VMnCr (space group Cmmm), periodic 1/1 multilayer by r2SCAN → average distance from Mn to its 8 nearest neighbors 2.459 Å
Sc3Ru2Fe (space group P4/mmm) by MACE-MPA-0 (machine-learned potential) → K0 117 GPa
Nb2Ir3Ru3 (space group P-6m2), periodic 1/1 multilayer by LDA → electronic density of states near the Fermi level (within about 0.4 eV) 0.974 states/eV per atom
NaCuZrS3 (space group Cmcm) by r2SCAN → lattice parameter a 3.704 Å, unit-cell parameter b 12.92 Å, c-axis length 9.778 Å, ρ 3.888 g/cm^3, avg. NN distance rNN 2.434 Å, average distance from Na to its 6 nearest neighbors 2.989 Å [experimental value: a = 3.688, b = 12.838, c = 9.726 Å (single crystal, single-crystal X-ray diffraction, on the paper's own axes)]
Mo2Ni3Pt3 (space group R-3m), periodic 1/1 multilayer by SevenNet-l3i5 (machine-learned potential) → enthalpy of formation -0.1 eV/atom
AlTe (aluminum monotelluride) (space group Fm-3m) by SevenNet-0 (machine-learned potential) → V/N 26 Å3/atom
NaLiPbGeBr3Cl3 (space group R3), 1 + 1 superlattice by HSE06 → V/N 30 Å3/atom
MgAs2 (space group I4122) by LDA (remark: doubtful: it includes the strain energy of another functional's geometry) → enthalpy of formation -0.3 eV/atom
Y2FeAu (space group P4/mmm) by LDA (VWN) (remark: doubtful) → maximum local spin moment 0.000 Bohr magnetons
CoNi3Ge2 (space group P4mm) by EV93 → electronic density of states near the Fermi level (within about 0.4 eV) 0.796 states/eV per atom
SnGeSi6 (space group I-4), 1 + 1 superlattice by r2SCAN → electron band mass 0.27 m_e
B4SbAsP2 (space group Pm), periodic 1/1 multilayer by r2SCAN → enthalpy of formation -0.1 eV/atom
Ni2AlSi2 (space group P-3m1) by SevenNet-l3i5 (machine-learned potential) → V/N 13 Å3/atom
TaMoC2 (space group P-6m2), periodic 2/2 multilayer by optB88-vdW → computed energy gap 0.0 eV
MgYCuP2 (space group P3m1) by vdW-DF2 → computed energy gap 0.5 eV
ordered AgInSe0.5S0.5Te (space group R3m), periodic 1/1 multilayer by HSE06 (remark: doubtful: it includes the strain energy of another functional's geometry) → enthalpy of formation -0.3 eV/atom
TiNbCo2Cu2 (space group P-3m1) by r2SCAN → enthalpy of formation 0.1 eV/atom
Pd3In (space group Pm-3m) by r2SCAN → lattice parameter a 3.999 Å, ρ 11.27 g/cm^3, avg. NN distance rNN 2.828 Å, average distance from In to its 12 nearest neighbors 2.828 Å
ordered Hf0.5Zr0.5AgSn2 (space group P4mm) by PET-OMat-S (machine-learned potential) → K0 85 GPa
WRu2In (space group Fm-3m) by PBEsol → computed energy gap 0.0 eV
AlAg (space group P-6m2), periodic 1/1 multilayer by r2SCAN → Debye temperature ΘD from the average sound velocity 313.8 K
Al2SeSCl2 (space group Pm) by HSE06+D3 → computed energy gap 4.7 eV
ordered SrAl0.5In0.5Bi2 (space group Pmma), periodic 2/2 multilayer by PET-MAD-S 1.6 (machine-learned potential) → enthalpy of formation -0.4 eV/atom
rock-salt InP (space group Fm-3m) by r2SCAN → enthalpy of formation -0.1 eV/atom [experimental value: InP (F-43m): formation enthalpy -88.7 kJ/mol (298 K)]
PdAuSn8 (space group P2/c), periodic 2/2 multilayer by r2SCAN → electronic density of states near the Fermi level (within about 0.4 eV) 0.375 states/eV per atom
TlSnBi (space group P3m1) by LDA → electronic density of states near the Fermi level (within about 0.4 eV) 0.486 states/eV per atom
Mo2RuPtSi2 (space group Pmc21), 1 + 1 superlattice by PET-MAD-S 1.6 (machine-learned potential) → Voigt–Reuss–Hill shear modulus 80.53 GPa, polycrystalline Young's modulus (Hill) 216.2 GPa, Γ-point frequency of the computational cell's topmost phonon branch 426.3 cm-1, Poisson's ratio νH in the Hill approximation 0.343, polycrystalline longitudinal elastic wave velocity vl 5.613 km/s, polycrystalline shear wave velocity 2.746 km/s
BeAlGaTe4 (space group I-4), periodic 1/1 multilayer by PET-OMat-S+D3(BJ) (machine-learned potential) → K0 39 GPa
Ni2Pd3Au (space group Cmmm) by EAM (force field) → K0 166 GPa
Ga2GeTe (space group R-3m) by GAM → computed energy gap 0.0 eV
Rh3Ni (space group Pm-3m) by TM (remark: doubtful: it includes the strain energy of another functional's geometry) → enthalpy of formation 0.0 eV/atom
Ag2SnAsP (space group P2/m), periodic 1/1 multilayer by HSE06 (remark: doubtful: it includes the strain energy of another functional's geometry) → enthalpy of formation 0.1 eV/atom